Calculated properties

Q: What does DFT-r2SCAN give for Sn2Si4C5Ge in P3m1?
A: The cell length a is 3.356 Å, the lattice parameter c is 16.90 Å, the crystallographic density D$_x$ is 4.859 g/cm^3, the mean nearest-neighbour distance is 1.980 Å, the min. C–1NN distance is 1.857 Å and the distance from C to its farthest first-shell neighbor is 2.213 Å.

Q: What does vdW-DF give for Se$_4$TaZr in #164?
A: The DOS near E$_F$ (about ±0.4 eV) is 0.492 states/eV per atom.

Measurements on HLi (Fm-3m) find a bulk modulus of 36 GPa (NaCl).
Task: estimate the DFT-PBE result for HLi in #225.
Answer: compression modulus 35 GPa

Task: estimate the DFT (LDA) result for BInN$_2$ in #115.
Answer: compression modulus 229 GPa

Task: estimate the DFT-PBE result for HfO$_4$Sn in #164.
Answer: volume per atom 30 Å3/atom

Task: estimate the AM05 result for N$_2$SiZn in #160 (remark: without LO-TO splitting).
Answer: ω$_{max}$(Γ) 1005 1/cm

Measurements on PbTiO3 (P4mm) find a volume of 12.66 Å³/atom (90 K, diffraction).
Task: estimate the DFT (LDA) result for tetragonal PbTiO3 in P4mm.
Answer: volume per atom 12 Å3/atom

Measurements on unstrained InP (zincblende, F-43m) find a band gap of 1.42 eV.
Q: What does GW (G0W0@LDA) give for zincblende InP (+1% (001) biaxial strain)?
A: The calculated min. direct gap is 1.158 eV.

Task: estimate the BLYP result for GePt$_3$Si$_2$Ti$_3$ in #174 (fixed Ti$_3$Co$_3$GeSi$_2$ cell).
Answer: DOS near E$_F$ (about ±0.2 eV) 0.557 states/eV per atom

Task: estimate the MACE-MPA-0 (machine-learned potential) result for TaV3O8 in Amm2.
Answer: lowest optical phonon frequency at Γ (imaginary shown as negative) 108.3 1/cm

As measured, unstrained Li2O7W2 (P-1) has a volume of 12.26 Å³/atom (diffraction).
Q: What does PET-OMat-S (machine-learned potential) give for Li$_2$O$_7$W$_2$ in #2 (-1% (001) biaxial strain)?
A: The volume per atom is 13 Å3/atom.

Task: estimate the B3LYP result for ordered KCl$_{0.5}$Br$_{0.5}$ in #123 (external pressure of 4.5 GPa).
Answer: calculated min. direct gap 6.770 eV

Task: estimate the r²SCAN+rVV10 result for ordered W$_{0.75}$Mo$_{0.25}$SeTe in #6.
Answer: cell length a 6.096 Å, unit-cell parameter b 3.382 Å, lattice parameter c 14.34 Å, crystallographic density D$_x$ 8.339 g/cm^3, mean nearest-neighbour distance 2.611 Å and lattice angle β of the conventional cell 96.86 deg

Q: What does DFT-PBE give for ordered In$_{0.5}$GaAl$_{0.5}$O$_3$ in #146 (+1% (0001) biaxial strain)?
A: The CBM effective mass is 0.23 mₑ.

Q: What does PET-MAD-S 1.6 (machine-learned potential) give for Al$_4$As$_5$B$_2$N in #156?
A: The lowest optical phonon frequency at Γ (imaginary shown as negative) is -343.8 1/cm.

Q: What does MACE-MPA-0 (machine-learned potential) give for KPb2O6I in Fm-3m?
A: The lowest optical phonon frequency at Γ (imaginary shown as negative) is -227.8 1/cm.

Q: What does MACE-MPA-0 (machine-learned potential) give for a 2D sheet of ordered Sn$_{0.5}$Ge$_{0.5}$O (-1.2% uniaxial strain along the shortest lattice vector)?
A: The total energy per atom referenced to zero strain is 0.393 meV per atom and the σ$_{2D}$ (uniaxial, tensile positive) is -0.334 N/m.

Task: estimate the WC result for InSn in #194 (remark: without LO-TO splitting).
Answer: ω$_{max}$(Γ) 124 1/cm

Task: estimate the SevenNet-l3i5 (machine-learned potential) result for BiGa$_2$LaO$_6$ in #123 (external pressure of 5 GPa).
Answer: volume per atom 12 Å3/atom

In the lab, Ga0.5In0.5P (alloy, F-43m) shows a band gap of 1.9 eV (298 K, direct, disordered, lattice-matched to GaAs, spectroscopic ellipsometry).
Q: What does PBE0 give for InGaP2 in P3m1?
A: The calculated bandgap energy is 2.1 eV.

Task: estimate the GFN1-xTB (tight binding) result for ordered InP$_{0.5}$As$_{0.5}$ in #122 (uniaxial strain ε = +1.5% along [001]).
Answer: total energy per atom referenced to zero strain 0.720 meV per atom and σ (uniaxial, tension positive) 0.556 GPa

In experiments on FeMo2O8Rb (P-3m1), a = 5.69, c = 7.48 Å.
Task: estimate the DFT (LDA) result for FeMo$_2$O$_8$Rb in #164.
Answer: cell length a 5.506 Å, lattice parameter c 7.068 Å, crystallographic density D$_x$ 4.128 g/cm^3, mean nearest-neighbour distance 1.857 Å, min. O–1NN distance 1.728 Å and distance from O to its farthest first-shell neighbor 1.838 Å

Measurements on unstrained GaInO3 (P63/mmc) find a volume of 11.42 Å³/atom (diffraction).
Task: estimate the DFT-r2SCAN result for GaInO$_3$ in #8 (uniaxial strain ε = -0.8% along [001]).
Answer: volume per atom 12 Å3/atom

Q: What does PBE0@PBE give for La$_3$O$_6$Y in #156?
A: The calculated min. direct gap is 6.551 eV.

Task: estimate the DFT-PBEsol result for ordered GeZr$_{0.5}$Ti$_{0.5}$O$_3$ in #123.
Answer: volume per atom 13 Å3/atom

Task: estimate the DFT-PBEsol result for ordered Hf$_{0.5}$Zr$_{0.5}$SiO$_4$ in #119 (uniaxial strain ε = -1.2% along [100]).
Answer: volume per atom 11 Å3/atom

Q: What does DFT (LDA) give for AsK$_3$ in #225 (-1% (110) biaxial strain)?
A: The calculated min. direct gap is 0.912 eV.

Q: What does PET-OMAD-S (machine-learned potential) give for C$_3$GeSi$_3$Sn in #5 (+4.5% (001) biaxial strain)?
A: The volume per atom is 15 Å3/atom.

Task: estimate the PBE+U result for Sr2Eu2Zn3Si5 in P-6m2.
Answer: magnetization M 1.2 μB/atom

Task: estimate the PBE+D3(BJ) result for ordered MoS$_{0.5}$Se$_{1.5}$ in #156 (remark: doubtful).
Answer: mean high-frequency relative permittivity 14.09 and static refractive index n(0) averaged over directions 3.754

Q: What does DFT (LDA) give for 1T'-TaTe2 in C2/m (-1% biaxial strain in the (001) plane)?
A: The DOS near E$_F$ (about ±0.2 eV) is 0.374 states/eV per atom.

Q: What does WC give for Cd$_2$PbS$_3$ in #65?
A: The calculated bandgap energy is 0.0 eV.